L12 Co3Pd by DFT-PBEsol => direction-averaged Drude plasma frequency 6.675 eV, (ρλ)_avg over directions 5.415 10⁻¹⁶ Ω m², ΔE_mix vs. Fm-3m Pd and Fm-3m Co 60.82 meV per atom, ν_H 0.291, longitudinal wave velocity of the polycrystalline aggregate 5.995 km s⁻¹, polycrystalline transverse sound velocity 3.254 km s⁻¹
NiPtMn2 in I4/mmm by DFT-PBE (remark: not the ground state) => direction-averaged Drude plasma frequency 5.505 eV, in-plane Drude plasma frequency 4.941 eV, ħω_p,c 6.488 eV, (ρλ)_avg over directions 10.69 10⁻¹⁶ Ω m², (ρλ)_ab 15.04 10⁻¹⁶ Ω m², ρ_0λ along c 6.767 10⁻¹⁶ Ω m²
Pd by DFT-r2SCAN => direction-averaged Drude plasma frequency 7.109 eV, (ρλ)_avg over directions 4.574 10⁻¹⁶ Ω m²; vs measured: plasma energy 6.5 eV (crystalline, Drude fit)
Ag by DFT (LDA) => direction-averaged Drude plasma frequency 9.462 eV, (ρλ)_avg over directions 8.164 10⁻¹⁶ Ω m²; vs measured: plasma energy 8.9 eV (Drude fit to optical data)